formula; symmetry; system; method; result; experimental value
GaO5SrTa; C2/c; +1.5% uniaxial strain along [010]; DD-RSH-CAM; calculated minimum vertical band gap 6.548 eV; -
chalcopyrite AgGaS2; I-42d; -; GW (G0W0 from HSE06); calculated minimum vertical band gap 2.569 eV; band gap = 2.62 eV (298 K)
pavonite (AgBi3S5); -; +3% biaxial strain in the (100) plane; r2SCANh; calculated minimum vertical band gap 1.139 eV; unstrained AgBi3S5 (C2/m): band gap = 0.6 eV (polycrystal, 295 K, diffuse reflectance absorption edge)
AuF6P; Fm-3m; on the lattice of AuAsF6; vdW-DF3-opt1; calculated minimum vertical band gap 1.205 eV; -
zinc-blende GaN; F-43m; -0.8% uniaxial strain along [110]; hybrid DFT (HSE06); "calculated minimum vertical band gap 3.048 eV; directional harmonic mean hole mass ⟨1/m_h*⟩⁻¹ 0.410 m_e; strain energy per atom 0.720 meV per atom; stress along the uniaxial loading direction (positive for tension) -2.452 GPa"; "unstrained GaN (P63mc): hole mass = 0.6 m_e (density-of-states); unstrained GaN (cubic, F-43m): band gap = 3.3 eV"
C6HI2N3O6; C2; -; DFT (LDA); calculated minimum vertical band gap 1.677 eV; -
MgPb2Sn2Te5; R3m; -; r2SCAN-L; calculated minimum vertical band gap 0.732 eV; -
C4H5BrN2O; P-1; -3% biaxial strain in the (001) plane, other dimensions held; rVV10; calculated minimum vertical band gap 3.551 eV; -
Cs2Li4O6U; P-3m1; -; DFT (r2SCAN); calculated minimum vertical band gap 2.436 eV; -
ordered Cs0.75Na0.25S; Immm; -; hybrid DFT (HSE06); calculated minimum vertical band gap 2.666 eV; -
FGeH5Rb2; I4mm; on the lattice of Rb2SiH5F; DFT (r2SCAN); calculated minimum vertical band gap 2.701 eV; -
ordered MgSe0.125Te0.875; Pmm2; +4.5% uniaxial strain along [010]; mTASK; calculated minimum vertical band gap 4.572 eV; -
ordered Cd0.75Hg0.25S; Pmm2; -; mTASK; calculated minimum vertical band gap 2.082 eV; -
ZrTi3O8; Pm; +2.4% uniaxial strain along [010]; DD-RSH-CAM; calculated minimum vertical band gap 5.181 eV; -
β-cristobalite silica; I-42d; +4.5% shear strain between [100] and [001]; SG4; calculated minimum vertical band gap 5.914 eV; unstrained SiO2 (P42/mnm): optical gap = 8.75 eV (single crystal, 290 K, optical absorption threshold)
Pb3CdS2Se2; R3m; -2.25% biaxial strain in the (11-20) plane, other dimensions held; hybrid DFT (HSE06); "calculated minimum vertical band gap 0.889 eV; strain energy per atom 11.97 meV per atom; ⟨σ_∥⟩ (tension positive) -3.316 GPa"; -
barium aluminum tantalate; Fm-3m; -; B3LYP; calculated minimum vertical band gap 5.547 eV; -
ordered Sr2CaSn0.5Ge0.5Se4; C2/m; -; DFT (LDA); calculated minimum vertical band gap 1.740 eV; -
TlCuBrI; P3m1; -; WC; calculated minimum vertical band gap 1.313 eV; -
AuBr4Cl2CuRb2; I4/mmm; at 1.5 GPa; hybrid DFT (HSE06); calculated minimum vertical band gap 0.984 eV; -
AlPd2SbTi2; Ama2; at 2.5 GPa; r2SCAN0; calculated minimum vertical band gap 1.722 eV; -
zinc tin antimonide; I-42d; +1.5% uniaxial strain along [100]; hybrid DFT (HSE06); "calculated minimum vertical band gap 0.432 eV; strain energy per atom 1.086 meV per atom; stress along the uniaxial loading direction (positive for tension) 0.747 GPa"; unstrained ZnSnSb2 (chalcopyrite, I-42d): band gap = 0.4 eV
Ca3Cu2Mg2P4; P-3m1; -; hybrid DFT (HSE06); "calculated minimum vertical band gap 2.031 eV; median optical excitation energy 4.536 eV"; -
Bi2CuLiSe4; P2/m; -; r2SCAN0; calculated minimum vertical band gap 1.866 eV; -